DFT results

infinite-layer CaCuO2; r2SCAN; cell length a 3.833 angstrom; cell parameter along the c axis 3.164 angstrom; density 4.844 g/cm3; mean distance to the closest neighbouring atom 2.059 angstrom; vs experiment: a = 3.85, c = 3.16 Å (tetragonal)
SrPb3S4 [R-3m], +1% uniaxial strain along [1-100]; r2SCAN; cell length a 4.271 angstrom; cell parameter along the c axis 41.41 angstrom; density 6.418 g/cm3; mean distance to the closest neighbouring atom 2.996 angstrom; d_min(S–first shell) 2.993 angstrom; distance from S to its farthest first-shell neighbor 3.028 angstrom
orthorhombic Ba4 O1 P2 [Cmce], +0.5% equibiaxial strain in (001); r2SCAN; cell length a 7.206 angstrom; cell length b 16.71 angstrom; cell parameter along the c axis 7.454 angstrom; density 4.641 g/cm3; mean distance to the closest neighbouring atom 2.885 angstrom; d_min(O–first shell) 2.608 angstrom
CrB-type VB; r2SCAN; cell length a 3.030 angstrom; cell length b 8.005 angstrom; cell parameter along the c axis 2.957 angstrom; density 5.718 g/cm3; mean distance to the closest neighbouring atom 2.005 angstrom; minimum distance from V to any other atom 2.224 angstrom; vs experiment: a = 3.06, b = 8.048, c = 2.972 Å (on the paper's own axes), density 5.6 g/cm³ (orthorhombic, theoretical density)